Computed values

crystal  space group  functional  result  measured
CsMgI3  P63/mmc  hybrid DFT (HSE06)  calculated band gap 4.0 eV  band gap 4.8 eV (CsNiCl3 type, approximate value)
Bi2Hg5Si4F36  R-3  HSE06+D3  energy of formation -2.4 eV/atom  -
mercury(II) tungstate (HgWO₄)  C2/c  r²SCAN+rVV10  volume 13 Å³/atom  volume 13.47 Å³/atom (295 K, diffraction)
cotunnite-type thorium oxide  -  hybrid DFT (HSE06)  energy of formation -3.9 eV/atom  ThO2 (fluorite, Fm-3m): formation enthalpy -293 kcal/mol, or -4.24 eV/atom (298 K)
Ac3 Li2 Rh7  R-3m  DFT (r2SCAN)  density 10.51 g/cm³; cohesive energy 4.79 eV/atom; states at Fermi level 0.70 per eV per atom  -
polycrystalline Cu containing 0.15% In (grain size 100 nm, Σ5(310) boundaries)  -  Ours   (PBE) with saddles  activation energy of the metal in the covered boundary 1.07 eV; solute left in the grains 0.035 at%; segregation energy -0.846 eV; log10 of the lifetime in hours 4.22  -
bismuth trichloride (BiCl₃)  Cmc2₁  HSE06+D3  net moment 0.0 μB/atom  -
hBN with C on B(-1,-2) B(0,0) N(-1,-2) N(0,-1)  -  Ours   (HSE06)  zero-phonon line 3.435 eV; Huang-Rhys factor S 1.70; Stark dipole 8.83 D; triplet above the ground state 2.80 eV  -